When alpha′-Ag3In (Pm-3m) (at a pressure of 15 GPa) is calculated with CHGNet 0.3.0 (machine-learned potential) (remark: without LO-TO splitting), the highest optical phonon frequency at Γ is 190 cm⁻¹.
We ran PET-MAD-S 1.6 (machine-learned potential) on BiTe (Fm-3m) (remark: without LO-TO splitting) and found that its highest optical phonon frequency at Γ is 91 cm⁻¹. As measured, BiTe (P-3m1) has a highest zone-centre phonon of 128 cm⁻¹ (film, Raman at room temperature).
We ran revTPSS on Cu2SnTe3 (Cc) and found that its N(E) within ~0.4 eV of EF is 0.224 states/eV per atom.
When an isolated sheet of antimony(III) telluride (Sb2Te3) is calculated with PBE0@PBE, the ionization potential (IP) is 5.35 eV.